rev-vdW-DF2 run on double perovskite Ba2NbO6Y, +2% biaxial strain in the (111) plane finished: volume = 16 Å³ per atom; vs experiment: unstrained Ba2NbO6Y (Fm-3m): volume = 14.99 Å³/atom (diffraction)